wurtzite InAs [P63mc], (10-10) surface, 3.7 Å film
functional: PBEsol
conduction band minimum below the vacuum level: 3.71 eV
observed: InAs (zincblende, F-43m): electron affinity = 4.9 eV (298 K)

2H-tungsten disulfide [P6₃/mmc, #194], ultrathin sheet, 3-layer slab
functional: LDA
conduction band minimum below the vacuum level: 4.26 eV
observed: WS2 (R3m): electron affinity = 3.62 eV (film, 1 layer, inverse photoemission with UPS)

CuPt-ordered GaP₀.₅As₀.₅(112̄0) slab [R3m, #160], 6.0 Å thick layer
functional: r2SCAN
conduction band minimum below the vacuum level: 4.85 eV

Al₂GeSiO₇(010) slab [Cm, #8], 11.8 Å thick layer
functional: PBEsol
conduction band minimum below the vacuum level: 4.22 eV